DFT results

formula & space group & case & experimental value & functional & remark & highest optical phonon frequency at Γ [cm⁻¹] \\
\hline
BiSbSeTe2 & - & two-dimensional crystal, strained -1% along both in-plane axes & - & DFT-PBE & without LO-TO splitting & 168 \\
Pt2SSe & P-6m2 & - & - & MACE-MPA-0 (machine-learned potential) & without LO-TO splitting & 151 \\
In2BPAs2 & I-4m2 & - & - & PET-OMat-S+D3(BJ) (machine-learned potential) & without LO-TO splitting & 538 \\
Cd2Zn3S3Se2 & R3m & - & - & WC & without LO-TO splitting & 333 \\
ScCu2InO4 & P-3m1 & +2% biaxial strain in the (0001) plane & - & DFT-r2SCAN & without LO-TO splitting & 733 \\
Ti3MoAl8 & Amm2 & - & - & EAM (force field) & without LO-TO splitting & 286 \\
TiMoN2 & P-3m1 & - & - & DFT-PBE & without LO-TO splitting & 593 \\
Cd2SSe & P-4m2 & ε_biax = +4.5% in the (001) plane, all other strains zero & - & PET-OMat-S (machine-learned potential) & without LO-TO splitting & 202 \\
rock-salt lithium hydride & - & -1.5% strain applied along the [110] axis & unstrained LiH (Fm-3m): highest zone-centre phonon 592.4 cm⁻¹ & DFT-PBE & without LO-TO splitting & 621 \\
Zn2STe & R3m & +1.5% uniaxial strain along [0001] & - & MACE-MPA-0 (machine-learned potential) & without LO-TO splitting & 251 \\
SiO2 (silica) & P6522 & -0.75% strain applied along the [0001] axis & unstrained SiO2 (P42/mnm): highest zone-centre phonon 966.2 cm⁻¹ (Raman) & DFT-PBEsol & without LO-TO splitting & 1242 \\
Be (beryllium) & P63/mmc & ε_biax = +1.6% in the (0001) plane, all other strains zero & - & optB86b-vdW & without LO-TO splitting & 673 \\
Sn2GeSe6 & P-31m & - & - & DFT (LDA) & without LO-TO splitting & 254 \\
KLaNb2O6 & P4/mmm & - & - & MACE-MPA-0 (machine-learned potential) & without LO-TO splitting & 559 \\
V2InO4 & Fd-3m & - & - & SevenNet-l3i5 (machine-learned potential) & not the ground state; without LO-TO splitting & 568 \\
SiGe & I-4m2 & - & Si0.5Ge0.5 (diamond-type random alloy, Fd-3m): highest zone-centre phonon 490 cm⁻¹ (film, 300 K, Raman scattering) & PET-OMAD-S (machine-learned potential) & without LO-TO splitting & 467 \\
Cs2Zn3N2Te & P6/mmm & - & - & SevenNet-l3i5 (machine-learned potential) & without LO-TO splitting & 696 \\
NiPt & Pm-3m & at the lattice parameters of NiHg & - & MACE-MPA-0 (machine-learned potential) & without LO-TO splitting & 120 \\
LiI & Fm-3m & - & LiI (Fm-3m): highest zone-centre phonon 144 cm⁻¹ (film, far-infrared transmission) & PBE+D3 & without LO-TO splitting & 135 \\
In2GaP3 & I-4m2 & (001) plane strained biaxially by -1% & - & SevenNet-0 (machine-learned potential) & without LO-TO splitting & 329 \\
Y2Mg3Cd5 & Amm2 & - & - & PET-OMat-S (machine-learned potential) & without LO-TO splitting & 317 \\
LaBiGa2O6 & P4/mmm & - & - & SevenNet-0 (machine-learned potential) & without LO-TO splitting & 630 \\
TaNbN2 & Pmm2 & - & - & PET-MAD-S 1.6 (machine-learned potential) & without LO-TO splitting & 647 \\
rock-salt zirconium nitride & - & +0.75% strain applied along the [001] axis & - & rev-vdW-DF2 & without LO-TO splitting & 495 \\